Calculated properties

r2SCAN+rVV10 run on AgOTf (AgCSO₃F₃) (R-3, rhombohedral) finished: V/N = 13.8 Å³ per atom [experiment: volume = 14.78 Å³/atom (100 K, diffraction)]
r²SCAN run on Ni₃GeSi₅ (Imm2, orthorhombic) finished: rigidity modulus = 56 GPa, elastic modulus = 150 GPa
r²SCAN run on RbB₄CN₃ (001) surface (Cmcm, orthorhombic) finished: E_vac − E_VBM = 1.47 eV
r2SCAN+U run on Pt₂MnO₆ (Pnnm, orthorhombic) finished: V/N = 10.3 Å³ per atom
r2SCAN+rVV10 run on Al₂Te₂S (100) surface (Cc, monoclinic) (remark: may be polar) finished: surface formation energy = 0.53 J/m2
r²SCAN run on sodium yttrium orthosilicate (NaYSiO₄) (Pnma, orthorhombic) finished: net spin moment = 0.00 μB per atom
r²SCAN run on SnNbRu₂ (114) surface (I4/mmm, tetragonal) finished: surface formation energy = 1.96 J/m2
HSE06 run on ZnMg₂As₂ (P3m1, trigonal) finished: computed minimum direct band gap = 1.44 eV, computed band gap in the presence of spin-orbit coupling = 1.07 eV